Formation energy: calculated and measured

cinnabar (HgS)
- calculated, r2SCAN+D4: -0.247 eV/atom
- calculated, r2SCAN+rVV10: -0.242 eV/atom
- calculated, HSEsol: -0.247 eV/atom
- experiment: -58 kJ/mol, or -0.301 eV/atom (formation enthalpy, α)
- experiment: -13.9 kcal/mol, or -0.3014 eV/atom (formation enthalpy, cinnabar (red))
- experiment: -58.2 kJ/mol, or -0.302 eV/atom (formation enthalpy, α (cinnabar), 298 K)
- experiment: -58.24 kJ/mol, or -0.3018 eV/atom (formation enthalpy, red, 298 K)

orthorhombic CaZrO3 (Pnma)
- calculated, HSE06: -3.425 eV/atom
- calculated, PBE: -3.313 eV/atom
- calculated, PBE0: -3.446 eV/atom
- experiment: -1765.2 kJ/mol, or -3.6591 eV/atom (formation enthalpy, 298 K)
- experiment: -1766.9 kJ/mol, or -3.6625 eV/atom (formation enthalpy, perovskite, 298.15 K)
- experiment: -1776 kJ/mol, or -3.682 eV/atom (formation enthalpy, powder, 298.15 K, hydrofluoric acid solution calorimetry)

Li2UO4 (Pnma)
- calculated, r²SCAN: -2.919 eV/atom
- experiment: -1968.2 kJ/mol, or -2.9141 eV/atom (formation enthalpy, 298.15 K)
- experiment: -1970 kJ/mol, or -2.917 eV/atom (formation enthalpy, 298.15 K, solution calorimetry)
- experiment: -1968.2 kJ/mol, or -2.9141 eV/atom (formation enthalpy, 298.15 K, weighted average of two calorimetric cycles, solution calorimetry)
- experiment: -463.31 kcal/mol, or -2.8702 eV/atom (formation enthalpy, α, 298 K, solution-reaction calorimetry)

Cr23C6 (Fm-3m)
- calculated, LDA: -0.147 eV/atom
- calculated, r²SCAN: 0.092 eV/atom
- calculated, PBE: -0.079 eV/atom
- experiment: -289.9 kJ/mol, or -0.1036 eV/atom (formation enthalpy, 298 K, adiabatic oxygen combustion calorimetry)
- experiment: -328.44 kJ/mol, or -0.11738 eV/atom (formation enthalpy, 298 K)
- experiment: -328.4 kJ/mol, or -0.1174 eV/atom (formation enthalpy, cubic, 298 K)